Computed values

Y6ScInN8 (space group R-3m), -3% biaxial strain in the (10-10) plane
functional: DFT (PBEsol)
mean atomic volume: 13.1 Å³ per atom

TiO2 (titania) (space group P42/nmc)
functional: DFT (PBE)
mean atomic volume: 10.2 Å³ per atom
experiment: TiO2 (P42/mnm): volume 10.38 Å³/atom (diffraction)

GaAlAsP (space group Cm), +3% uniaxial strain along [100]
functional: GFN1-xTB (tight binding)
mean atomic volume: 22.6 Å³ per atom

NbInBi (space group Cc)
functional: PET-OMat-S (machine-learned potential)
mean atomic volume: 24.1 Å³ per atom

galena (lead sulphide) (space group Fm-3m)
functional: DFT (PBE)
mean atomic volume: 26.9 Å³ per atom
experiment: volume 26.15 Å³/atom (diffraction)

alpha-elemental tin
functional: DFT-LDA
mean atomic volume: 34.0 Å³ per atom
experiment: volume 34.19 Å³/atom (diffraction)

MgSnZn2O4 (space group P-42m), 12 GPa
functional: rev-vdW-DF2
mean atomic volume: 12.8 Å³ per atom

Mg4SSeTe2 (space group Pm)
functional: DFT (PBE)
mean atomic volume: 29.4 Å³ per atom

rutile stannic oxide (space group P42/mnm)
functional: DFT (PBE)
mean atomic volume: 12.6 Å³ per atom
experiment: volume 11.91 Å³/atom (diffraction)

In3PBi2 (space group P3m1)
functional: DFT (PBEsol)
mean atomic volume: 33.4 Å³ per atom

beta-Ta (space group P42/mnm)
functional: SevenNet-0 (machine-learned potential)
mean atomic volume: 18.7 Å³ per atom
experiment: Ta (P-421m): volume 18.41 Å³/atom (diffraction)

Al4SbAs2P (space group P-42m)
functional: PET-OMAD-S+D3(BJ) (machine-learned potential)
mean atomic volume: 23.0 Å³ per atom

Y3Ti3Al2C2 (space group P4mm), (100)-plane biaxial strain: +3%
functional: PET-MAD-S 1.6 (machine-learned potential)
mean atomic volume: 19.7 Å³ per atom

LiLaTi2O6 (space group I-42m), 6 GPa
functional: PET-OMAD-S (machine-learned potential)
mean atomic volume: 10.8 Å³ per atom

Ge2BiGaS5 (space group P3m1), at 3 GPa
functional: rev-vdW-DF2
mean atomic volume: 20.0 Å³ per atom

TaW3S6Te2 (space group P-6m2)
functional: PBE+D3(BJ)
mean atomic volume: 19.3 Å³ per atom

HfZrO4 (space group P21)
functional: DFT (PBE)
mean atomic volume: 11.8 Å³ per atom

Na9Ga4 (space group Cmcm)
functional: PET-OMat-S (machine-learned potential)
mean atomic volume: 26.9 Å³ per atom

YCo9In2 (space group P4/mbm)
functional: DFT (PBE)
mean atomic volume: 13.7 Å³ per atom

GaAlN2 (space group R3m), R3m ordering, 38% unlike pairs
functional: SevenNet-0 (machine-learned potential)
mean atomic volume: 11.2 Å³ per atom

Sc3YB2N6 (space group Cm)
functional: PET-OMAD-S (machine-learned potential)
mean atomic volume: 14.5 Å³ per atom

AlBAs2 (space group P-6m2)
functional: PBE+D3(BJ)
mean atomic volume: 18.7 Å³ per atom

CuZn2O3 (space group P63mc)
functional: DFT (PBEsol)
mean atomic volume: 11.7 Å³ per atom

CuZn3Sn2 (space group Pmm2), (100)-plane biaxial strain: +1%
functional: SevenNet-0 (machine-learned potential)
mean atomic volume: 19.6 Å³ per atom